Simulation summary

According to G0W0 from r²SCAN, ruthenium diselenide (Pa-3) (structure from r2SCAN relaxation) has a theoretical band gap of 0.75 eV. Experiment gives it a band gap of 0.9 eV.
At the r2SCAN meta-GGA level, Pt2MgSc (Cmmm) shows a field gradient Vzz (Pt) of -13.2 ×10²¹ V/m² and a field gradient's asymmetry (Pt) of 0.17.
At the r2SCAN meta-GGA level, a neutral Au vacancy in L12 Cu3Au (Pm-3m) (Au-rich) shows a unrelaxed formation energy of 1.80 eV.
According to revTPSS, B3 aluminum antimonide has a volume of 29.4 Å³ per atom. In experiments on it, the volume is 28.86 Å³/atom (diffraction).
According to r²SCAN+rVV10, a Pb (110) contact to monolayer PtSe2 has a change of vacuum level on adding the sheet of 0.866 eV.
According to r²SCAN with HSE06 band edges, the point defect Cu_i in smithsonite (zinc carbonate) (R-3c) (under the most favorable growth conditions for the defect) has a formation energy with Fermi level at valence band top (charge +2) of -1.19 eV and a formation energy with Fermi level at valence band top (charge +1) of 0.07 eV.
At the r2SCAN meta-GGA level, MgHfAu4 (C2/m) shows a field gradient's asymmetry (Hf) of 0.79.
At the r²SCAN+rVV10 shifted to the HSE06 gap level, C18H14O3 (P-1) shows an onset of direct absorption at 10 per μm of 2.45 eV and a direct absorption at 589 nm of 6.8 per μm.